- IrGe (Pnma): PBE formation energy -0.30 eV per atom; vs experimental value: formation enthalpy -66.21 kJ/mol, or -0.3431 eV/atom (direct synthesis calorimetry)
- ZrIrSn (P-62c): vdW-DF2 volume 21.0 Å³ per atom; vs experimental value: ZrIrSn (P-62m): volume 18.88 Å³/atom (diffraction)
- GaSb (gallium(III) antimonide), structure from r2SCAN with the rVV10 vdW correction: r²SCAN with spin-orbit coupling (remark: by independent particles and with the shift to HSE06's gap) electronic permittivity 13.9; vs experimental value: electronic permittivity 14.4 (optical dielectric constant)
- magnetoplumbite (lead hexaferrite): B3LYP spin moment of Fe 3.94 μB, spin moment of O 0.42 μB
- EuMg2Sb2 (europium magnesium antimonide) (P-3m1): r²SCANh lattice constant a 4.700 Å, lattice constant c 7.753 Å; vs experimental value: a = 4.695, c = 7.724 Å (X-ray diffraction)
- Al2Mo3O12 (aluminium molybdate) (P21/c), structure from r2SCAN with the rVV10 vdW correction: r2SCAN electronic permittivity 3.15
- WB4 (tungsten tetraboride) (P63/mmc): HSEsol elastic constant C33 1075 GPa, elastic constant C44 191 GPa, elastic constant C66 239 GPa
- Ta2NiS5 (tantalum nickel sulfide) (Cmcm): PBE volume 22.7 Å³ per atom